Calculated properties

At the r2SCAN+U level, manganese(II) oxide (MnO) in P6₃/mmc shows a cell volume per atom of 11.0 Å^3/atom. When MnO (Fm-3m) is measured, the volume is 10.99 Å³/atom (diffraction). According to r²SCAN, ZnGeC in P-1 has a cell volume per atom of 16.5 Å^3/atom. According to r²SCAN, Ge₂MoO₆ in Pbcn has a cell volume per atom of 9.8 Å^3/atom. At the r²SCAN level, AuAlSi2 in Pm shows a cell volume per atom of 19.0 Å^3/atom.